Computed values

Experimentally, Co2LaBaO6 (P4/mmm) has a = 3.9, c = 7.716 Å (X-ray powder diffraction). At the PBEsol level, tetragonal Co2LaBaO6 (P4/mmm, tetragonal) (no spin) shows a cell parameter a of 3.804 Å, a unit-cell parameter c of 7.645 Å, a density of 7.357 g/cm³ and an average distance from each atom to its closest neighbor of 2.050 Å.

At the PBEsol level, monoclinic Ga2ScBN4 (Cm, monoclinic) (at 5 GPa) shows a cell parameter a of 11.18 Å, a lattice constant b of 3.054 Å, a unit-cell parameter c of 5.301 Å, a density of 5.084 g/cm³, an average distance from each atom to its closest neighbor of 1.756 Å and a mean bond length between the Sc site and its 4 nearest neighbours of 2.004 Å.

At the PBE+D3(BJ) level, WMoS2Se2 (Pm) shows a cell parameter a of 5.568 Å, a lattice constant b of 3.217 Å, a unit-cell parameter c of 12.57 Å, a density of 7.487 g/cm³, an average distance from each atom to its closest neighbor of 2.446 Å and an angle β between the conventional lattice vectors a and c of 98.60 deg.

According to PBE, hexagonal NiNdP (P63/mmc, hexagonal) has a cell parameter a of 3.964 Å and a unit-cell parameter c of 16.18 Å.